DFT results

compound, space group, system, expt., method, remark, volume [Å³/atom]
AsSe, P-3m1, -, AsSe (P21/c): volume = 26.63 Å³/atom (diffraction), PBE+D3(BJ), -, 22.0
ZnTlGaO4, R3m, -, -, r2SCAN, -, 12.2
MgSe₃Zn₂, P3m1, -, -, PBEsol, -, 23.6
ordered Ga₁.₅Al₀.₅O₃, R3, -, -, GFN1-xTB (tight binding), -, 10.3
BiPb₁₁, Pmm2, -, -, optB88-vdW, -, 33.6
gamma-magnesium orthogermanate, -, +1% biaxial strain parallel to (110), unstrained Mg2GeO4 (Fd-3m): volume = 10.01 Å³/atom (diffraction), PET-MAD-S 1.6+D3(BJ) (machine-learned potential), -, 10.1
AgNb₂O₇Sb, I4̄m2, under an applied pressure of 2.5 GPa, -, r2SCAN+rVV10, -, 14.0
rock-salt lead monoselenide, -, -, "volume = 28.67 Å³/atom (298 K, diffraction)", PET-MAD-S 1.6 (machine-learned potential), -, 29.6
RuRh2CoAl4, P4mm, -, -, r2SCAN, -, 12.8
ordered Cd₀.₂₅Zn₀.₇₅S, Amm2, -, -, PBEsol, -, 21.7
Fe₄MnNb, P6̄m2, -, -, MACE-MPA-0 (machine-learned potential), -, 12.6
β-quartz germanium(IV) oxide, P6₂22, -, GeO2 (P42/mnm): volume = 9.20 Å³/atom (diffraction), r2SCAN, -, 16.4
CrCsP₂Te₇, C2, -, -, PBE, -, 40.2
InO₆Sc₂Y, R3, -, -, r2SCAN, -, 12.6
wurtzite carborundum, -, +1.5% biaxial strain parallel to (0001), unstrained SiC (P63mc): volume = 10.34 Å³/atom (diffraction), PBE, -, 10.8
elemental silicon-XII, -, -, Si (Fd-3m): volume = 20.02 Å³/atom (diffraction), MACE-MPA-0 (machine-learned potential), doubtful: this method may have relaxed the cell to another structure than the given one, 18.4